| crystal | symmetry | case | method | result | experimental value |
|---|---|---|---|---|---|
| LiNbO2 | P63/mmc | - | DD-r²SCANH with spin-orbit coupling | calculated bandgap energy 2.5 eV | - |
| half-Heusler HfIrSb | F-43m | - | HSE06 | calculated bandgap energy 1.7 eV | - |
| AuSr4N2Cl | P2/m | - | r²SCAN | ΔHf -1.2 eV atom⁻¹ | - |
| FeSr2H6 | Fm-3m | - | PBE | magnetization M 0.0 μ_B/atom | - |
| CuMn2NaP2 | I4mm | - | r²SCAN | calculated minimum direct energy gap 0.83 eV | - |
| NaBeSb | P4/nmm | - | HSE06 | calculated minimum direct energy gap 1.01 eV; ρ 4.01 g/cm^3; formation energy ΔEcp relative to the most competing phases 33 meV atom⁻¹ | NaBeSb (Ni2In type, P63/mmc): density 3.71 g/cm³ (directly measured density) |
| TiHfO4 | Cmmm | - | r²SCANh | calculated bandgap energy 3.5 eV | TiHfO4 (orthorhombic, Pbcn): optical gap 3.42 eV (nanostructure, nanocrystalline sputtered film, allowed indirect transition, optical transmission) |
| Cs2HfCl6 | Fm-3m | - | DD-r²SCANH with spin-orbit coupling | calculated bandgap energy 7.5 eV | optical gap 5.6 eV (powder, photoluminescence excitation maximum of the intrinsic 375 nm emission) |
| Li3K3P2 | R-3m | - | r²SCAN+rVV10 | magnetization M 0.0 μ_B/atom | - |
| LaCsTe2 | R-3m | - | PBE | ΔHf -1.5 eV atom⁻¹ | - |
| ThLiTe2 | Fm-3m | - | PBE | magnetization M 0.0 μ_B/atom | - |
| Tc5N3 | P-6m2 | - | r²SCAN | ρ 10.23 g/cm^3; formation energy ΔEcp relative to the most competing phases 110 meV atom⁻¹; cohesive energy 5.80 eV atom⁻¹; DOS at EF 0.65 per eV per atom | - |
| EuHCl | R-3m | - | PBE | average volume per atom 25 Å³ per atom | - |
| Ca2SbF4 | P-3m1 | compare: mixture | PBEsol against the same mixture | PBEsol energy relative to the mixture of competing phases 50 meV atom⁻¹ | - |
| LiBa2InS4 | I-4 | - | r²SCAN+rVV10 | magnetization M 0.0 μ_B/atom | - |
| Ni5Ca2B2 | R-3m | - | r²SCAN | average volume per atom 12 Å³ per atom | - |